First-principles data

Calculations on tetragonal Ca1 Pb1 Se6 Sn2 (P4/mmm) with DFT (PBEsol) yield a D(E) averaged from about 0.2 eV below to about 0.2 eV above E_F of 0.427 states/eV per atom.
With DFT (PBE), we obtain for orthorhombic Nb1 O8 W2 (Cmmm) an enthalpy of formation of -2.25 eV atom⁻¹.
Calculations on tetragonal Al7 Ba1 Ge1 Sr1 (P4mm) with PET-OMat-S (machine-learned potential) yield an enthalpy of formation of -0.26 eV atom⁻¹.
Calculations on cubic HfO2 (Fm-3m) with r2SCAN meta-GGA (remark: doubtful: it includes the strain energy of another functional's geometry) yield an enthalpy of formation of -3.84 eV atom⁻¹. In experiments on HfO2 (phase not stated), the formation enthalpy is -1140 kJ/mol (293 K).
With DFT (PBEsol), we obtain for tetragonal Al4 Rh3 (I4/mmm) an enthalpy of formation of -0.91 eV atom⁻¹.
Calculations on SnSi2CGe2 (P3m1) (+2% biaxial strain in the (0001) plane) with DFT-LDA yield an E_strained − E_unstrained of 10.40 meV per atom and a mean biaxial stress (tension positive) of 4.290 GPa.
With r2SCAN meta-GGA, we obtain for Sc2InGaSiO8 (Cm) (remark: doubtful: it includes the strain energy of another functional's geometry) an enthalpy of formation of -2.71 eV atom⁻¹.
Calculations on trigonal B2 Br8 Mg1 (P-3m1) with PBE0@PBE yield a theoretical energy band gap of 4.03 eV.
Calculations on trigonal Hf1 O6 Zr2 (P-3m1) (at 10 GPa) with GW (G₀W₀@PBE) yield a theoretical min. direct gap of 5.219 eV.
Calculations on monoclinic In2 N6 Sc3 Y1 (Cm) (-2.25% uniaxial strain along [100]) with WC yield a m_h* (harmonic average over directions) of 0.669 mₑ.
Calculations on orthorhombic Se2 Si1 (Ibam) (-1.2% uniaxial strain along [001]) with PET-OMAD-S+D3(BJ) (machine-learned potential) yield a volume per atom of 24.5 Å³ per atom. In experiments on unstrained Se2 Si1 (Ibam), the volume is 28.25 Å³/atom (diffraction).
Calculations on tetragonal Co1 Eu2 O7 Sn2 (P-42_1m) with PBE+U yield an enthalpy of formation of -2.25 eV atom⁻¹.
With WC, we obtain for tetragonal O4 Si1 Zr1 (P4/nbm) (remark: doubtful) a m_h* (harmonic average over directions) of 1.871 mₑ.
With PBE+U, we obtain for ZnMnTe2 (Cm) (on the lattice of CdMnTe2) a net magnetization of 0.00 μ_B/atom.
Calculations on stannite Cu2ZnSnSe4 (+1.2% biaxial strain in the (001) plane) with DFT (PBE) yield an E_strained − E_unstrained of 1.335 meV per atom and a mean biaxial stress (tension positive) of 0.756 GPa.
Calculations on Mg7La (P4/mmm) with DFT-LDA yield a N(E_F) of 0.543 states/eV per atom.